Crystal	Space group	Case	Theory	Remark	Result	lab value
CO$_{2}$ (carbon dioxide)	Pbcn	pressurized to 1 GPa	DFT-LDA	doubtful	direction-averaged hole mass m$_{h}$ (harmonic mean) 2.956 m_e	-
CaMgC$_{2}$N$_{4}$	R$\bar{3}$m	-	mBEEF	-	theoretical bandgap 4.30 eV	-
Pb$_{4}$Zn$_{2}$N$_{2}$AsP	Pm	-	PBEsol0	-	theoretical bandgap 1.02 eV	-
Co$_{3}$Ni$_{3}$Sn$_{2}$	Pm	-	HSE06 hybrid DFT	-	near-Fermi-level density of states (DOS, window half-width ≈ 0.2 eV) 0.288 states/eV per atom; spin polarization P close to the Fermi level -4.74 %; maximum atom-resolved spin moment 1.878 μB	-
Te2Se	R3m	-1.2% biaxial strain in the (0001) plane	HSE06+D3	-	theoretical lowest direct band-gap energy E$_{dir}$ 1.164 eV	-
Ga3NAs2	I-4m2	-0.8% biaxial strain in the (001) plane	DFT (PBEsol)	-	volume per atom 18.2 Å³/atom	-
1T-HfSe2	P-3m1	+4.5% uniaxial strain along [1-100], other dimensions held	r2SCAN+D3(BJ)	-	theoretical lowest direct band-gap energy E$_{dir}$ 1.517 eV	unstrained HfSe2 (1T, P-3m1): smallest direct gap 2.02 eV (reflectivity)
PtAuIn$_{3}$	P2/m	-	mBEEF	doubtful: it includes the strain energy of another functional's geometry	formation energy -0.40 eV/atom	-